## Pb<sub>3</sub>Bi<sub>2</sub>Te<sub>6</sub>(11-24) surface (P3<sub>1</sub>12)
r2SCAN+rVV10 results
IP: 4.90 eV

## TiSi<sub>15</sub>C<sub>16</sub> (P3m1)
HSE results
ρ: 3.28 g/cm³
signed distance to the hull of all other phases (positive above): 79 meV per atom

## La2Ac4O6Te3 (Fmmm)
r2SCAN+rVV10 results
B<sub>0</sub>: 70 GPa

## KSmO<sub>2</sub> (R-3m)
r2SCAN+rVV10 results
maximum phonon frequency ω<sub>max</sub> at the Gamma point (no NAC): 466 cm-1
wavenumber of the most intense infrared absorption band: 237 cm-1
ratio of strongest-line to total infrared intensity (I<sub>max</sub>/I<sub>tot</sub>): 78 %
integrated intensity of the strongest infrared band: 2061 km/mol per formula unit
summed intensity of all IR-active modes per unit volume: 38.99 km/mol per Å³

## BaInNb<sub>2</sub>O<sub>6</sub> (Fm-3m)
r²SCAN results
ρ: 6.57 g/cm³
signed distance to the hull of all other phases (positive above): 137 meV per atom
cohesive energy: 6.11 eV atom⁻¹
total DOS at the Fermi energy: 0.19 per eV per atom

## BiSb3Te6 (R-3m)
optB86b-vdW results
net magnetic moment μ: 0.00 μB/atom

## strontium iodate (P2<sub>1</sub>)
r2SCAN+rVV10 results
B<sub>0</sub>: 40 GPa

## Cu<sub>2</sub>SiTe<sub>3</sub> (Cc)
HSE results
calculated band-gap energy: 0.88 eV

## LuMo2O6 (Pna21)
r2SCAN+U results
G-modulus: 82 GPa
elastic modulus (E): 215 GPa

## GdBiFe<sub>2</sub>O<sub>6</sub> (Pmc2<sub>1</sub>)
HSE results
calculated band-gap energy: 3.42 eV
observed: GdBiFe2O6 (alloy, Pnma): band gap 1.8 eV (UV-vis absorption)

## Ni2Pd5 (I4/mmm)
r²SCAN results
net magnetic moment μ: 0.46 μB/atom

## ScHfIrPtSb2 (R3m), gap: G0W0, wavelength: 365, period: 100, width: 30, height: 150
r2SCAN with the gap of G₀W₀@r2SCAN, with independent particles results
365 nm refractive index (RI) of the film: 3.62
optical constant k of the film at 365 nm: 2.47

## Nb<sub>19</sub>Ge<sub>5</sub>(3-2-12) surface (P-3)
r²SCAN results
E<sub>vac</sub> − E<sub>F</sub>: 3.83 eV

## Y2Pt2O7 (Fd-3m), elements: metals
HSE results
lowest E<sub>f</sub> (antisite pair): 3.84 eV

## Mg<sub>20</sub>CoO<sub>21</sub> (P-3m1)
r2SCAN+U results
B<sub>0</sub>: 168 GPa

## Ga<sub>2</sub>GeO<sub>5</sub> (Pnma)
r²SCAN results
cell volume per atom: 11.9 Å^3/atom

## Fe<sub>2</sub>CoIr (P4/mmm)
r²SCAN results
ρ: 12.01 g/cm³
signed distance to the hull of all other phases (positive above): 21 meV per atom
cohesive energy: 5.48 eV atom⁻¹
total DOS at the Fermi energy: 0.67 per eV per atom

## Ru4AlSi3 (R-3m)
r²SCAN results
G-modulus: 121 GPa
elastic modulus (E): 315 GPa

## Sc<sub>2</sub>SnSbTe<sub>2</sub>(111) surface (P-4m2)
r2SCAN+rVV10 results
E<sub>vac</sub> − E<sub>F</sub>: 4.03 eV

## LiVWS<sub>4</sub> (Pmma)
HSE results
calculated minimum vertical gap between the valence and conduction bands: 1.51 eV
calculated fundamental gap including spin–orbit effects: 1.17 eV

## CuZn<sub>6</sub>GaS<sub>8</sub> (P-42m), temperature: 300, mass of: S, mass: 9.0
Boltzmann equation in PET-MAD, on a structure that the potential relaxed and DFT didn't, with S's mass set to 9 results
four-phonon scattering fraction for heat-carrying phonons at room temperature (BTE, MLIP, one element's mass changed): 19.1 %
mean free path above which phonons carry half of the heat at room temperature (Boltzmann transport equation, machine-learned potential, altered mass for one element): 261.2 nm
κ<sub>lat</sub>(300 K) along the a axis from the BTE with MLIP force constants and mass substitution on one element: 16.15 W/mK
MLIP-based phonon thermal conductivity in the b direction at room temperature from Boltzmann transport theory with one element's mass artificially altered: 16.15 W/mK
MLIP-based κ<sub>ph</sub> parallel to c at room temperature from the Peierls–Boltzmann equation, with one element assigned a different atomic mass: 18.25 W/mK

## Li<sub>5</sub>Zn<sub>2</sub>Ni<sub>3</sub>In<sub>5</sub>O<sub>15</sub> (C2)
HSE results
calculated band-gap energy: 3.34 eV

## LiUCo2B8 (Pmc21)
r²SCAN results
G-modulus: 161 GPa
elastic modulus (E): 382 GPa

## BaTi2SnO6 (R3m)
r²SCAN results
net magnetic moment μ: 0.00 μB/atom